Computed values

* BaBi<sub>2</sub>O<sub>6</sub> (P-31m), gap: HSE06, wavelength: 589, thickness: 500: r2SCAN with independent particles and HSE06's gap spread of the absorption onset energy E<sub>onset</sub> between polarisations 0.13 eV, α(589 nm) 0.00 per μm, photovoltaic efficiency limit for an absorber thickness of 500 nm 1.9 %, IPA optical dielectric constant 3.87, Abbe coefficient 16.6
* ordered CdSnAs<sub>0.5</sub>P<sub>1.5</sub> (C2): r2SCAN with independent particles and HSE06's gap spread of the absorption onset energy E<sub>onset</sub> between polarisations 0.13 eV, IPA optical dielectric constant 10.55, photovoltaic efficiency limit for an absorber thickness of 500 nm 27.5 %, α(589 nm) 8.88 per μm
* AgIn<sub>3</sub>Sb<sub>2</sub>Te<sub>2</sub> (P-4m2): r2SCAN with independent particles and HSE06's gap spread of the absorption onset energy E<sub>onset</sub> between polarisations 0.16 eV, IPA optical dielectric constant 11.06, photovoltaic efficiency limit for an absorber thickness of 500 nm 18.2 %, α(589 nm) 9.71 per μm
* Ag<sub>2</sub>CdSiTe<sub>4</sub> (I-42m): r2SCAN+rVV10 with independent particles and HSE06's gap spread of the absorption onset energy E<sub>onset</sub> between polarisations 0.22 eV, IPA optical dielectric constant 8.76, photovoltaic efficiency limit for an absorber thickness of 500 nm 30.1 %, α(589 nm) 14.36 per μm
* NdSb3Te6 (P21/m): r2SCAN with independent particles and HSE06's gap spread of the absorption onset energy E<sub>onset</sub> between polarisations 0.07 eV, IPA optical dielectric constant 21.22, photovoltaic efficiency limit for an absorber thickness of 500 nm 17.7 %, α(589 nm) 47.98 per μm
* AgCu<sub>6</sub>VMo<sub>5</sub>O<sub>24</sub> (P1): r2SCAN+U with independent particles and r2SCAN+U's gap spread of the absorption onset energy E<sub>onset</sub> between polarisations 0.30 eV, IPA optical dielectric constant 5.04, α(589 nm) 0.48 per μm, photovoltaic efficiency limit for an absorber thickness of 30 nm 2.74 %
* orthorhombic GeS, gap: HSE06, wavelength: 589, thickness: 500: r2SCAN+rVV10 with independent particles and HSE06's gap spread of the absorption onset energy E<sub>onset</sub> between polarisations 0.48 eV, α(589 nm) 0.38 per μm, photovoltaic efficiency limit for an absorber thickness of 500 nm 14.8 %, IPA optical dielectric constant 10.34; vs experimental value: electronic permittivity 14.8 (along c)
* HgIn<sub>4</sub>P<sub>4</sub>S (Cm): r2SCAN+rVV10 with independent particles and HSE06's gap spread of the absorption onset energy E<sub>onset</sub> between polarisations 0.05 eV, IPA optical dielectric constant 8.88, α(589 nm) 5.95 per μm
* 4H-ZnS (P63mc), gap: G0W0, wavelength: 589, thickness: 500: r2SCAN with independent particles and G0W0's gap spread of the absorption onset energy E<sub>onset</sub> between polarisations 0.04 eV, α(589 nm) 0.00 per μm, photovoltaic efficiency limit for an absorber thickness of 500 nm 0.4 %, IPA optical dielectric constant 5.04, Abbe coefficient 22.9; vs experimental value: ZnS (phase not stated): electronic permittivity 5.2
* ordered Sb<sub>2</sub>Te<sub>1.5</sub>S<sub>1.5</sub> (Pmc2<sub>1</sub>): r2SCAN with independent particles and HSE06's gap spread of the absorption onset energy E<sub>onset</sub> between polarisations 0.20 eV, IPA optical dielectric constant 21.76, photovoltaic efficiency limit for an absorber thickness of 500 nm 18.9 %, α(589 nm) 45.29 per μm
* Ca<sub>3</sub>Ga<sub>2</sub>O<sub>6</sub> (P2<sub>1</sub>), gap: HSE06, wavelength: 205, thickness: 500: r2SCAN with independent particles and HSE06's gap spread of the absorption onset energy E<sub>onset</sub> between polarisations 0.32 eV, α(205 nm) 13.45 per μm, photovoltaic efficiency limit for an absorber thickness of 500 nm 0.0 %, IPA optical dielectric constant 2.96, Abbe coefficient 39.4
* Sc3Al5O12 (Ia-3d), gap: G0W0, wavelength: 193, thickness: 500: r2SCAN with independent particles and G0W0's gap spread of the absorption onset energy E<sub>onset</sub> between polarisations 0.00 eV, α(193 nm) 0.00 per μm, photovoltaic efficiency limit for an absorber thickness of 500 nm 0.0 %, IPA optical dielectric constant 3.19, Abbe coefficient 67.5
* NiV<sub>2</sub>O<sub>4</sub>(SO<sub>3</sub>)<sub>2</sub> (P-1), gap: own, wavelength: 564, thickness: 200: r2SCAN+U with independent particles and r2SCAN+U's gap spread of the absorption onset energy E<sub>onset</sub> between polarisations 0.43 eV, α(564 nm) 9.02 per μm, photovoltaic efficiency limit for an absorber thickness of 200 nm 22.5 %, IPA optical dielectric constant 5.61
* ruarsite (RuAsS) (P2<sub>1</sub>/c): r2SCAN with independent particles and HSE06's gap spread of the absorption onset energy E<sub>onset</sub> between polarisations 0.13 eV, IPA optical dielectric constant 14.87, photovoltaic efficiency limit for an absorber thickness of 500 nm 15.6 %, α(589 nm) 5.76 per μm
* Sb2Te3 (C2/m): r2SCAN+D4 with independent particles and HSE06's gap spread of the absorption onset energy E<sub>onset</sub> between polarisations 0.29 eV, photovoltaic efficiency limit for an absorber thickness of 500 nm 17.9 %, IPA optical dielectric constant 23.83, α(589 nm) 79.88 per μm; vs experimental value: Sb2Te3 (R-3m): electronic permittivity 51 (in the basal plane, 300 K, infrared reflectance)
* Al<sub>2</sub>SiTe (I-42d), gap: HSE06, wavelength: 589, thickness: 500: r2SCAN with independent particles and HSE06's gap spread of the absorption onset energy E<sub>onset</sub> between polarisations 0.05 eV, α(589 nm) 0.03 per μm, photovoltaic efficiency limit for an absorber thickness of 500 nm 8.1 %, IPA optical dielectric constant 9.39